DFT results

Within r2SCAN, GeSi2O6 in C222 (-0.5% uniaxial strain along [100]) is found to have an effective mass of electrons of 0.53 m_e.
rock-salt CaS in Fm-3m (+2.4% biaxial strain in the (111) plane, other dimensions held) was studied in HSE06, where its computed Eg (direct) equals 4.354 eV. Experimentally, unstrained CaS (Fm-3m) has a smallest direct gap of 5.3 eV.
Within MACE-MPA-0 (machine-learned potential), Sc2GeSiO7 in Cm is found to have a VRH shear modulus G of 59.84 GPa, an aggregate Young's modulus Y (VRH) of 158.2 GPa, a Poisson's ratio νH in the Hill approximation of 0.322, a polycrystalline longitudinal sound velocity of 7.851 km s⁻¹, a transverse sound velocity vt of the polycrystalline aggregate of 4.022 km s⁻¹ and a Debye temperature derived from elastic moduli of 580.3 K.
indium oxide (In2O3) in Pnma was studied in SevenNet-0 (machine-learned potential), where its energy per atom referenced to the Ia-3 structure equals 208.4 meV atom⁻¹.
Within PBEsol, ordered TiVGe0.5Si0.5 in P4mm is found to have a cell volume per atom of 14.4 Å3/atom.
Within GFN1-xTB (tight binding), WTiS2Se2 in P-6m2 is found to have a VRH shear modulus G of 20.24 GPa, an aggregate Young's modulus Y (VRH) of 53.85 GPa, a C11 of 132.6 GPa, a C12 of 39.62 GPa, a C13 of 21.15 GPa and a C33 of 72.53 GPa.
TiTaCo6 in P4/mmm (-3% uniaxial deformation along [100]) was studied in EAM (force field), where its cell volume per atom equals 12.4 Å3/atom.
Within PBE, Ca2BiTaO6 in I4/m (P = 5 GPa) is found to have a cell volume per atom of 13.9 Å3/atom.
Within PET-OMat-S (machine-learned potential), GeSi3 in C2/m (at 3 GPa) (remark: without LO-TO splitting) is found to have a highest optical phonon frequency at Γ of 513 cm^-1. When Si0.75Ge0.25 (diamond-type random alloy, Fd-3m) is measured, the highest zone-centre phonon is 502 cm⁻¹ (film, 300 K, Raman scattering).
CoNiSi4 in R-3m (+0.5% biaxial strain in the (10-10) plane) was studied in PBEsol, where its DOS near EF (about ±0.2 eV) equals 0.180 states/eV per atom, its strain energy per atom equals 0.633 meV atom⁻¹ and its mean in-plane normal stress in the tension-positive convention equals 1.559 GPa.
Au3Ag3Sn2 in Pmm2 (at 5 GPa) was studied in PBEsol, where its DOS near EF (about ±0.2 eV) equals 0.306 states/eV per atom.
Within PBE, ScC2 in P6/mmm is found to have a formation energy from the elements of 0.36 eV/atom.